DFT results

Mg4Se3S (No. 221) / PBEsol / isotropic average of the lattice thermal conductivity tensor at room temperature 8.852 W/(m K) / average κL at room temperature (isotopically pure) 9.014 W/(m K)
HfTiSi2O8 (C222) / PBEsol (remark: doubtful: two programs disagree under PBEsol) / isotropic average of the lattice thermal conductivity tensor at room temperature 7.632 W/(m K) / average κL at room temperature (isotopically pure) 7.649 W/(m K)
AgTl3As2Se2 (No. 115) / PBEsol (remark: doubtful: two programs disagree under PBEsol) / isotropic average of the lattice thermal conductivity tensor at room temperature 2.506 W/(m K) / lattice thermal conductivity perpendicular to the c axis at room temperature 2.764 W/(m K) / c-axis lattice thermal conductivity at room temperature 1.988 W/(m K) / average κL at room temperature (isotopically pure) 2.512 W/(m K)
Sn2GeSiO8 (Imm2) / PBEsol (remark: doubtful) / isotropic average of the lattice thermal conductivity tensor at room temperature 7.646 W/(m K) / average κL at room temperature (isotopically pure) 7.739 W/(m K)
Mg5ZnO6 (No. 164) / PET-OMAD-S (machine-learned potential) / isotropic average of the lattice thermal conductivity tensor at room temperature 12.96 W/(m K) / lattice thermal conductivity perpendicular to the c axis at room temperature 15.37 W/(m K) / c-axis lattice thermal conductivity at room temperature 8.159 W/(m K) / average κL at room temperature (isotopically pure) 13.68 W/(m K)
AlBN2 (Pmn21), at 12 GPa / PET-OMat-S (machine-learned potential) / isotropic average of the lattice thermal conductivity tensor at room temperature 90.64 W/(m K) / average κL at room temperature (isotopically pure) 92.87 W/(m K)
zinc-blende cadmium sulphide (No. 216) / PET-OMat-S (machine-learned potential) / isotropic average of the lattice thermal conductivity tensor at room temperature 17.51 W/(m K) / average κL at room temperature (isotopically pure) 18.42 W/(m K); vs experiment: CdS (P63mc): thermal conductivity 20 W/(m K) (283 K, handbook value)
Ga2AlP3 (No. 119), -0.75% biaxial strain in the (001) plane / PET-OMat-S (machine-learned potential) / isotropic average of the lattice thermal conductivity tensor at room temperature 42.86 W/(m K) / lattice thermal conductivity perpendicular to the c axis at room temperature 46.16 W/(m K) / average κL at room temperature (isotopically pure) 44.07 W/(m K)